First-principles data

| compound | symmetry | case | method | remark | result | experiment |
|---|---|---|---|---|---|---|
| AlGa2B3N6 | Cm | (010) surface, 4.3 Å film | GGA-PBEsol | - | surface energy γ 1.5 J/m^2 | - |
| ordered CaSnSi0.5Ge0.5O5 | No. 5 | - | DFT-LDA | - | atomic volume 12 Å³ per atom | - |
| GeSi5 | No. 164 | substitutional phosphorus on the germanium site (P_Ge), site fraction 1/8 | PET-OMat-S (machine-learned potential) | - | substitution energy 0.0 eV | - |
| RhCo | R-3m | (11-20) surface, 5.3 Å film | PET-OMat-S (machine-learned potential) | - | surface energy γ 2.3 J/m^2 | - |
| LiZn | - | (111) surface slab, t ≈ 14 Å, outermost Zn atoms replaced with Ga | GGA-PBE | - | density of electronic states g(E) within roughly 0.2 eV on either side of the Fermi level 0.303 states/eV per atom | - |
| Cd5ZnSSe5 | No. 156 | neutral vacant cadmium site (Va_Cd) (site 3 of 5), 36-site supercell | PBE+D3(BJ) | doubtful | total spin magnetic moment of the cell 0.473 μB; maximum spin magnetic moment on a single atom 0.102 μB | - |
| Sc2Ge2S5 | No. 164 | ultrathin sheet, 1 layer thick | DFT-LDA | - | ΔHf -1.3 eV/atom | - |
| ordered Ge0.25Si0.75O2 | No. 10 | neutral silicon antisite on the germanium site (Si_Ge), 48-atom cell, chemical potentials of the pure elements | r²SCAN | - | defect formation energy -3.3 eV | - |
| PdAuAg6 | No. 123 | neutral gold antisite on the palladium site (Au_Pd), 32-atom cell, chemical potentials of the pure elements | GGA-PBEsol | - | defect formation energy 0.1 eV | - |
| MgGeO2 | Pnma | - | r²SCAN | - | calculated bandgap energy 1.4 eV | - |
| MnP-type PtGe | Pnma | - | MACE-MPA-0 (machine-learned potential) | - | atomic volume 17 Å³ per atom | volume 16.14 Å³/atom (diffraction) |
| PtPd3Ni2Si3 | No. 38 | - | SevenNet-l3i5 (machine-learned potential) | without LO-TO splitting | ω_max(Γ) 382 cm^-1 | - |
| InSbSTe2 | No. 160 | ultrathin sheet, 1 layer thick | PBEsol+D3(BJ) | - | ΔHf -0.1 eV/atom | - |
| AgCl | No. 166 | with +2.4% equibiaxial strain applied parallel to (111) | GGA-PBEsol | - | unit-cell parameter a 3.942 Å; cell length c 9.039 Å | - |
| Al2PAs | Cm | (010) surface, 17.9 Å film | GGA-PBEsol | - | electron affinity (EA) 4.5 eV | - |
| C (1 1 0) surface | No. 227 | slab thickness 11.4 Å, H-passivated | HSE | - | calculated bandgap energy 2.8 eV | bulk C (diamond, Fd-3m): band gap 5.47 eV |
| ordered In0.5Ga0.5Se0.5Te0.5 | No. 160 | substitutional bismuth on the tellurium site (Bi_Te), site fraction 1/7 | r2SCAN+D3(BJ) | - | unit-cell parameter a 4.080 Å; cell length c 24.81 Å; ⟨d⟩ from the doped site to its 3 NNs 2.688 Å; per-atom volume change ΔV/V0 -0.530 % | - |
| Nb4C3 | R-3m | - | GGA-PBEsol | - | unit-cell parameter a 3.123 Å; cell length c 30.43 Å | a = 3.14, c = 30.1 Å (laitakarite type) |
| ZrCuSiAs (1 0 0) surface | No. 129 | 5.5 Å thick | PET-MAD-S 1.6 (machine-learned potential) | - | surface energy γ 1.8 J/m^2 | - |
| TiWGe2Si2 | No. 5 | - | GGA-PBE | - | density of electronic states g(E) within roughly 0.2 eV on either side of the Fermi level 0.411 states/eV per atom | - |
| VRuO4 (0 1 0) surface | No. 14 | 7.1 Å thick | DFT-LDA | - | density of electronic states g(E) within roughly 0.2 eV on either side of the Fermi level 0.710 states/eV per atom | - |
| Al2InF9 | P-3m1 | - | GGA-PBEsol | - | bulk modulus B0 115 GPa | - |
| ordered Ba1.5Sr0.5S3 | No. 44 | - | PET-OMat-S+D3(BJ) (machine-learned potential) | - | shear modulus (VRH average) 17.51 GPa; aggregate Young's modulus Y (VRH) 45.74 GPa; Γ-point frequency of the computational cell's topmost phonon branch 473.1 cm^-1; ν_VRH 0.306; longitudinal acoustic velocity (polycrystalline average) 3.862 km s⁻¹; vt (polycrystal) 2.042 km s⁻¹ | - |
| orthorhombic Ni2Si (1 0 0) surface | - | 9.8 Å thick | PW91 | - | electron work function 4.7 eV | Ni2Si (Pnma): work function 4.9 eV |
| rhombohedral BiFeO3 | R3c | - | GGA-PBE | not the ground state | DOS spin polarization near EF -50.02 %; maximum spin magnetic moment on a single atom 3.357 μB | ordered moment 3.7 μB (perovskite, for Fe, neutron diffraction) |
| TiNb7N8 | No. 25 | neutral vacant nitrogen site (Va_N) (site 3 of 4), 32-site supercell | DFT-LDA | - | density of electronic states g(E) within roughly 0.4 eV on either side of the Fermi level 0.331 states/eV per atom | - |
| SnSSe | No. 156 | neutral vacant selenium site (Va_Se) (site 1 of 2), 24-site supercell | r2SCAN+rVV10 | - | total spin magnetic moment of the cell 0.001 μB; maximum spin magnetic moment on a single atom 0.000 μB | - |
| K2SbNbO6 | No. 25 | neutral vacant antimony site (Va_Sb), 40-site supercell | r²SCAN | - | maximum spin magnetic moment on a single atom 0.640 μB | - |
| cubic GaP (1 1 0) surface | - | 7.7 Å thick | SCAN | - | ionization potential (IP) 5.6 eV | ionisation energy 6.01 eV ((110) face) |
| hexagonal Ce2O3 (0001) surface | - | 11.9 Å thick | PET-OMat-S (machine-learned potential) | - | surface energy γ 0.6 J/m^2 | - |
| YSc3AlN5 | No. 8 | neutral yttrium antisite on the scandium site (Y_Sc) (site 1 of 3), 30-atom cell, chemical potentials of the pure elements | TPSS | doubtful: it includes the strain energy of another functional's geometry | defect formation energy 1.0 eV | - |
| Bi5SbTe9 | - | ultrathin sheet | r2SCAN+D4 | - | electron affinity (EA) 4.3 eV | - |